orthorhombic LiCuThS3 in #63 was studied in r2SCAN meta-GGA, where its electrons per atom (filled shells, Cu 3d) equals 9.7, its band centre from the valence band top (filled shells, Cu 3d) equals -1.84 eV, its electrons per atom (filled shells, Th 6d) equals 2.4, its electrons per atom (filled shells, Th 5f) equals 0.7, its band centre from the valence band top (filled shells, Th 5f) equals -1.64 eV and its electrons per atom (filled shells, S 3p) equals 4.7. Within r2SCAN meta-GGA, trigonal AlPaGeO6 in #163 is found to have a mean electron mass of 20.00 m_e. triclinic C8H32Mg2N2O24 in #2 was studied in r2SCAN+rVV10, where its electron density of states mass equals 15 m_e, its effective density of conduction states at 300 K equals 1.5e+21 per cm³, its distance to the next conduction band equals 0.68 eV, its hole mass equals 21 m_e, its hole density of states mass equals 9.9 m_e and its effective density of valence states at 300 K equals 7.8e+20 per cm³. Within r2SCAN+rVV10 shifted to the HSE06 gap, orthorhombic CuHg2AlTe4 in #31 is found to have a refractive index at long wavelengths of 3.11, an electronic permittivity of 9.66, a refractive index at 589 nm of 3.70, a birefringence at long wavelengths of 0.082, a birefringence at 589 nm of 0.191 and an onset of direct absorption at 1 per μm of 1.10 eV. tetragonal SrIr4P3 in #123 was studied in r2SCAN meta-GGA, where its reflectance (450 nm) equals 47 %, its reflectance (550 nm) equals 48 %, its reflectance (633 nm) equals 49 % and its reflectance (650 nm) equals 49 %. Mo2Mn5SiB2 in P4/mbm was studied in r2SCAN meta-GGA, where its plasma frequency equals 2.46 eV, its rms Fermi velocity equals 1.96 ×10⁵ m/s, its resistivity times mean free path equals 17.4 ×10⁻¹⁶ Ω m², its lowest plasma frequency equals 2.20 eV, its highest plasma frequency equals 2.91 eV and its resistivity times mean free path along best axis equals 12.4 ×10⁻¹⁶ Ω m². orthorhombic Ga2AlN3 in #44 was studied in HSE06 hybrid DFT, where its calculated least direct gap equals 3.77 eV and its calculated band gap with spin-orbit coupling equals 3.77 eV. When Ga2AlN3 (alloy, P63mc) is measured, the band gap is 4.09 eV (film, photoluminescence peak). Within r2SCAN+U+rVV10 shifted to the HSE06 gap, Cs2VI5 in Fmm2 is found to have a refractive index at long wavelengths of 1.94, an electronic permittivity of 3.77, a refractive index at 589 nm of 2.11, a birefringence at long wavelengths of 0.076, a birefringence at 589 nm of 0.111 and an onset of direct absorption at 1 per μm of 2.31 eV. Ca2PtRhO6 in C2/m was studied in r2SCAN meta-GGA, where its bulk over shear modulus equals 2.19, its longitudinal sound speed equals 6.31 km/s, its transverse sound speed equals 3.36 km/s, its mean sound speed equals 3.76 km/s, its Debye temperature equals 499 K and its minimum lattice thermal conductivity equals 1.4 W/(m K). Nb3AuN in Cmcm was studied in r2SCAN meta-GGA, where its unscreened plasma energy of free electrons equals 3.06 eV, its least unscreened plasma energy over polarisations equals 2.55 eV, its lowest plasmon equals 16.13 eV, its sunlight absorbed by an opaque piece equals 41 %, its daylight through a 10 nm film equals 18 % and its width of hyperbolic range equals 0.00 eV. Within r2SCAN+rVV10, monoclinic Y2BC in #12 (remark: metallic, and in good metals electrons carry most of the heat) is found to have a bulk over shear modulus of 1.49, a longitudinal sound speed of 5.32 km/s, a transverse sound speed of 3.16 km/s, a mean sound speed of 3.50 km/s, a Debye temperature of 391 K and a minimum lattice thermal conductivity of 0.91 W/(m K). Within r2SCAN meta-GGA, rhombohedral BaCaMg2Ag4 in #166 is found to have a unscreened plasma energy of free electrons of 5.08 eV, a least unscreened plasma energy over polarisations of 3.06 eV, a lowest plasmon of 8.08 eV, a plasmonic quality −ε1/ε2 at 633 nm of 1.6, a sunlight absorbed by an opaque piece of 25 % and a daylight through a 10 nm film of 49 %. tetragonal CuAlGeTe4 in #82 was studied in r2SCAN+rVV10, where its bulk modulus equals 39 GPa. Within r2SCAN meta-GGA, Hf3Zr3NiBi2 in P-62m is found to have a resistivity times mean free path along worst axis of 93.8 ×10⁻¹⁶ Ω m². hexagonal Zr6PdAl2 in #189 was studied in r2SCAN meta-GGA, where its interband ε2 (0.5 eV) equals 51, its interband ε2 (0.75 eV) equals 31, its interband ε2 (1 eV) equals 23, its interband ε2 (1.25 eV) equals 19, its interband ε2 (1.5 eV) equals 24 and its interband ε2 (2 eV) equals 25. rhombohedral Co3Ni2 in #166 was studied in r2SCAN meta-GGA, where its mean Bader basin volume (Co) equals 10.5 Å³ and its mean Bader basin volume (Ni) equals 10.8 Å³. Within r2SCAN meta-GGA, tetragonal Sc3AgN in #140 is found to have a wavelength (dip in reflectance) of 700 nm and a reflectance (dip in reflectance) of 37 %. Within r2SCAN+U, triclinic Fe5O3F7 in #1 is found to have a net moment of 0.00 μB/atom. Within HSE06 hybrid DFT, orthorhombic LiCaSb in #62 is found to have a calculated least direct gap of 1.22 eV, a calculated band gap with spin-orbit coupling of 1.06 eV and a calculated least direct gap with spin-orbit coupling of 1.06 eV. orthorhombic Rb2AgCuCl4 in #70 was studied in r2SCAN+rVV10, where its mean Bader basin volume (Rb) equals 29.2 Å³, its mean Bader basin volume (Ag) equals 21.2 Å³, its mean Bader basin volume (Cu) equals 14.0 Å³ and its mean Bader basin volume (Cl) equals 31.7 Å³. CaNi2Sn in Pmma was studied in r2SCAN meta-GGA, where its resistivity times mean free path along worst axis equals 15.8 ×10⁻¹⁶ Ω m². Within HSE06 hybrid DFT, monoclinic Na2CeInSe4 in #10 is found to have a calculated least direct gap of 1.43 eV. Sr2MgCu2 in Immm was studied in r2SCAN meta-GGA, where its nearest neighbours (Cu–Cu) equals 2.53 Å, its nearest neighbours (Mg–Cu) equals 2.90 Å and its nearest neighbours (Sr–Cu) equals 3.21 Å. Within r2SCAN meta-GGA, rhombohedral Pd2PtAu2 in #166 is found to have a resistivity times mean free path along worst axis of 17.2 ×10⁻¹⁶ Ω m². Within r2SCAN+U, CoMnTeO6 in P42nm is found to have an energy above hull of 0.0 meV/atom, a density of 5.98 g/cm³ and a formation energy with spin-orbit coupling of -1.450 eV/atom. Within r2SCAN+rVV10, monoclinic C13H13BrN2O5 in #4 is found to have a distance to the next valence band of 0.00 eV. rhombohedral YSbO3 in #160 was studied in r2SCAN meta-GGA, where its electron density of states mass equals 1.4 m_e, its effective density of conduction states at 300 K equals 4.3e+19 per cm³, its distance to the next conduction band equals 1.64 eV, its hole mass equals 2.9 m_e, its hole density of states mass equals 10 m_e and its effective density of valence states at 300 K equals 8.4e+20 per cm³. SrPd5Te2 in Immm was studied in r2SCAN meta-GGA, where its electrons per atom (filled shells, Pd 4d) equals 9.4, its band centre from the Fermi level (filled shells, Pd 4d) equals -2.67 eV, its electrons per atom (filled shells, Te 5s) equals 1.7, its band centre from the Fermi level (filled shells, Te 5s) equals -12.68 eV, its electrons per atom (filled shells, Te 5p) equals 4.3 and its band centre from the Fermi level (filled shells, Te 5p) equals -4.59 eV. monoclinic Co2NpBr8 in #12 was studied in HSE06 hybrid DFT, where its calculated least direct gap equals 1.92 eV. hexagonal Mg2Sn3O8 in #186 was studied in GW (G0W0@r2SCAN), where its calculated band gap equals 4.71 eV. Within r2SCAN meta-GGA, Mn2NiPtSb2 in R3m is found to have a states at the Fermi level per eV per atom of its element (Mn 3d) of 0.23, a states at the Fermi level per eV per atom of its element (Ni 3d) of 0.25, a states at the Fermi level per eV per atom of its element (Pt 5d) of 0.19, a states at the Fermi level per eV per atom of its element (Sb 5s) of 0.034 and a states at the Fermi level per eV per atom of its element (Sb 5p) of 0.32. Within r2SCAN meta-GGA, rhombohedral GdSiO in #166 is found to have a mean electron mass of 0.60 m_e.